[HSE06@PBE] willemite-II silicon nitride (I-43d), under uniaxial strain of +2.4% in the [111] direction: calculated Eg^dir = 5.460 eV; vs experiment: unstrained Si3N4 (cubic spinel, Fd-3m): band gap = 4.8 eV (powder, soft X-ray absorption and emission spectroscopy)
[PBE+U] La2YMn2O7 (Cmcm): cell volume per atom = 13.8 Å3/atom